PET-OMat-S (machine-learned potential) predicts that Hf2NbTi2C5 (Imm2) (-1% isotropic strain within the (001) plane) has an average volume per atom of 11.2 Å³ per atom. DFT (PBE) gives IrNiSi (F-43m) an average volume per atom of 14.2 Å³ per atom. DFT (PBEsol) predicts that Mg4ZrSnO8 (P2/m) has an average volume per atom of 11.3 Å³ per atom. PET-OMat-S+D3(BJ) (machine-learned potential) predicts that γ-indium monoselenide (uniaxially strained by -0.8% along [11-20]) has an average volume per atom of 29.2 Å³ per atom. PET-OMAD-S+D3(BJ) (machine-learned potential) predicts that In6PAs4Sb (Pm) (-2% isotropic strain within the (001) plane) has an average volume per atom of 27.1 Å³ per atom. PET-OMat-S (machine-learned potential) gives zinc difluoride (ZnF2) (Fm-3m) an average volume per atom of 10.9 Å³ per atom. In the lab, ZnF2 (P42/mnm) shows a volume of 11.55 Å³/atom (diffraction). PET-MAD-S 1.6 (machine-learned potential) predicts that ordered Hg0.4Zn0.6S0.6Se0.4 (R3m) has an average volume per atom of 23.3 Å³ per atom. DFT (PBEsol) gives HfTaMoC3 (P-3m1) (at p = 5 GPa) an average volume per atom of 10.9 Å³ per atom. PET-MAD-S 1.6 (machine-learned potential) gives ordered PtPdGe0.5Si0.5 (Cm) (uniaxially strained by +2.4% along [010]) an average volume per atom of 15.9 Å³ per atom. rev-vdW-DF2 predicts that ScGe2SbTe5 (P3m1) (-1% isotropic strain within the (0001) plane) has an average volume per atom of 28.8 Å³ per atom. DFT-LDA gives YPd2Si2 (I4/mmm) an average volume per atom of 16.3 Å³ per atom. DFT (PBEsol) gives CdTaVO6 (P-1) (P-1 order with 33% unlike pairs) an average volume per atom of 12.7 Å³ per atom. r2SCAN+D3(BJ) gives lutetium pyrosilicate (Lu2Si2O7) (P2_1/m) an average volume per atom of 12.2 Å³ per atom. Experiment gives Lu2Si2O7 (C2/m) a volume of 12.51 Å³/atom (293 K, diffraction). PET-OMat-S (machine-learned potential) predicts that CuAu-ordered Ga0.5Al0.5As (P-4m2) has an average volume per atom of 23.7 Å³ per atom. PET-OMAD-S+D3(BJ) (machine-learned potential) predicts that sphalerite-type cadmium telluride (uniaxially strained by -0.5% along [111]) has an average volume per atom of 32.9 Å³ per atom. Measurements on unstrained CdTe (F-43m) find a volume of 34.01 Å³/atom (diffraction). GFN1-xTB (tight binding) gives ZrTi2SnS8 (C2/m) (remark: doubtful: it relaxed to a cell whose proportions differ from the given one's by over 8%) an average volume per atom of 18.0 Å³ per atom. SevenNet-l3i5 (machine-learned potential) predicts that InAg2AsO4 (I-42m) has an average volume per atom of 17.0 Å³ per atom. PBE+D3 gives zinc silicon nitride (ZnSiN2) (P3m1) (+1.2% isotropic strain within the (0001) plane) an average volume per atom of 10.8 Å³ per atom. DFT (PBEsol) predicts that ZrNb3Si4 (Pmm2) has an average volume per atom of 16.0 Å³ per atom. DFT (PBEsol) gives disilicon carbide (Si2C) (P3m1) (at p = 4 GPa) an average volume per atom of 12.3 Å³ per atom. DFT (PBEsol) predicts that RhCuAl4 (I422) (+3.6% uniaxial strain along [001]) has an average volume per atom of 15.2 Å³ per atom. MACE-MPA-0 (machine-learned potential) gives chalcopyrite-type ZGP an average volume per atom of 20.6 Å³ per atom. Experiment gives ZnGeP2 (I-42d) a volume of 20.05 Å³/atom (diffraction). DFT (PBEsol) gives Sr2SnTiO6 (Fm-3m) (-1.2% uniaxial strain along [110]) an average volume per atom of 12.5 Å³ per atom. EAM (force field) predicts that CoCu3Al8 (C2) (+0.5% isotropic strain within the (001) plane) has an average volume per atom of 15.8 Å³ per atom. DFT (PBE) predicts that LiPb2ReO6 (Fm-3m) has an average volume per atom of 12.8 Å³ per atom. DFT (PBEsol) gives ordered Mg0.5Zn0.5O (Cm) (uniaxially strained by -3% along [100]) an average volume per atom of 11.7 Å³ per atom. revPBE gives ordered GaSb0.5As0.5 (C2/m) an average volume per atom of 28.5 Å³ per atom. PET-OMAD-S (machine-learned potential) predicts that SrHfSb2Te2 (P4mm) has an average volume per atom of 27.5 Å³ per atom. DFT (PBE) predicts that RuV2WO10 (Pmn2_1) (+1% isotropic strain within the (001) plane) has an average volume per atom of 16.0 Å³ per atom. optB88-vdW predicts that Co4NiSi10 (C2/m) (-2.4% uniaxial strain along [010]) has an average volume per atom of 13.1 Å³ per atom. CHGNet 0.3.0 (machine-learned potential) gives BAl3N4 (P3m1) an average volume per atom of 9.5 Å³ per atom. PBEsol+D3(BJ) predicts that ordered GaTe0.5Se0.5 (P-6m2) (uniaxially strained by +1.6% along [1-100]) has an average volume per atom of 25.9 Å³ per atom.